Formula & Symmetry & Case & Method & Result & experiment \\
\hline
2H-TaS2 & P63/mmc & sheet, 3 layers & PBE+D3(BJ) & average DOS within approximately ±0.2 eV of the Fermi level 0.744 states/eV per atom & - \\
YIn$_{3}$Ga$_{3}$AlN$_{8}$ & Pm, #6 & - & PET-MAD-S 1.6+D3(BJ) (machine-learned potential) & cell volume per atom 13.4 Å³/atom & - \\
Li2SeS & P63mc & - & PET-OMat-S (machine-learned potential) & cell volume per atom 17.9 Å³/atom & - \\
LaTaO$_{4}$ & P2/c, #13 & (010) face, slab thickness = 5.7 Å & HSE06@PBE & theoretical smallest valence-to-conduction band gap at the same k-point 6.377 eV & - \\
BN & P$\bar{6}$m2, #187 & freestanding sheet, 2-layer stack & rev-vdW-DF2 & theoretical band-gap energy 4.38 eV & BN (P-6m2): optical gap 6.1 eV (film, 1 layer, 10 K, deep-UV reflectance and photoluminescence) \\
stishovite (SiO$_{2}$) & P4$_{2}$/mnm, #136 & (110) face, slab thickness = 12.0 Å & GGA-PBE & surface energy γ 1.03 J/m² & SiO2 (amorphous): mean surface energy 0.259 J/m² (296 K, surface in air, HF solution calorimetry) \\
TiNb$_{5}$C$_{3}$N$_{3}$ & Cm, #8 & - & GGA-PBEsol & average DOS within approximately ±0.4 eV of the Fermi level 0.389 states/eV per atom & - \\
Bi$_{2}$Sb$_{2}$Se$_{3}$Te$_{3}$ & Cm, #8 & - & PBE+D3(BJ) & cell volume per atom 29.8 Å³/atom & - \\